Fe2P-type Mn2P
functional: DFT-r2SCAN
remark: the magnetic order is undecided
maximum magnetic moment on an individual atom: 3.47 μ_B
μ_0M_s: 1.29 T
absolute spin polarisation at the Fermi level: 33 %
ferromagnetic stabilization energy relative to the lowest competing magnetic order: -26 meV per magnetic atom
observed: ordered moment 0.02 μB (hexagonal, for Mn, 4.2 K, Mn I site)

CoVB2O6 in R-3
functional: DFT-r2SCAN
maximum magnetic moment on an individual atom: 2.61 μ_B
μ_0M_s: 0.26 T
ferromagnetic stabilization energy relative to the lowest competing magnetic order: 5 meV per magnetic atom

Al3NiCu4S8 in P-4
functional: DFT-r2SCAN
remark: the magnetic order is undecided
maximum magnetic moment on an individual atom: 1.33 μ_B
μ_0M_s: 0.00 T

Ag7Mn6PoF42 in P-1
functional: r2SCAN+U
maximum magnetic moment on an individual atom: 2.47 μ_B
μ_0M_s: 0.00 T
ferromagnetic stabilization energy relative to the lowest competing magnetic order: -7 meV per magnetic atom

CaIrO3 in C2/m
functional: DFT-r2SCAN
remark: the magnetic order is undecided
maximum magnetic moment on an individual atom: 0.48 μ_B
μ_0M_s: 0.04 T
absolute spin polarisation at the Fermi level: 72 %
ferromagnetic stabilization energy relative to the lowest competing magnetic order: -1 meV per magnetic atom
observed: CaIrO3 (Cmcm): saturation moment per atom 0.008 μB (polycrystal, 5 K, SQUID magnetometry)

Sr8Ca8Y7Ru8O48B in P1
functional: DFT-r2SCAN
maximum magnetic moment on an individual atom: 1.60 μ_B
μ_0M_s: 0.00 T
ferromagnetic stabilization energy relative to the lowest competing magnetic order: -28 meV per magnetic atom

Pt7Rh9Ta4 in P4/mmm
functional: DFT-r2SCAN
remark: the magnetic order is undecided
maximum magnetic moment on an individual atom: 0.11 μ_B
μ_0M_s: 0.02 T
absolute spin polarisation at the Fermi level: 1 %
ferromagnetic stabilization energy relative to the lowest competing magnetic order: 0.0 meV per magnetic atom

RbCr3O5 in C2/m
functional: DFT-r2SCAN
maximum magnetic moment on an individual atom: 2.42 μ_B
μ_0M_s: 0.33 T
ferromagnetic stabilization energy relative to the lowest competing magnetic order: -71 meV per magnetic atom

Cu8Ca7LiO16 in Cm
functional: DFT-HSE06
maximum magnetic moment on an individual atom: 0.68 μ_B
μ_0M_s: 0.03 T

Mo4Bi3O16 in Cc
functional: DFT-r2SCAN
remark: the magnetic order is undecided
maximum magnetic moment on an individual atom: 0.28 μ_B
μ_0M_s: 0.04 T
absolute spin polarisation at the Fermi level: 57 %
ferromagnetic stabilization energy relative to the lowest competing magnetic order: 0.0 meV per magnetic atom

Fe2WO6 in Pbcn
functional: r2SCAN+U
maximum magnetic moment on an individual atom: 3.96 μ_B
μ_0M_s: 0.00 T
ferromagnetic stabilization energy relative to the lowest competing magnetic order: -97 meV per magnetic atom

RuNiSbTe3 in P2_1
functional: DFT-r2SCAN
maximum magnetic moment on an individual atom: 0.45 μ_B
μ_0M_s: 0.00 T
absolute spin polarisation at the Fermi level: 0.00 %
ferromagnetic stabilization energy relative to the lowest competing magnetic order: -11 meV per magnetic atom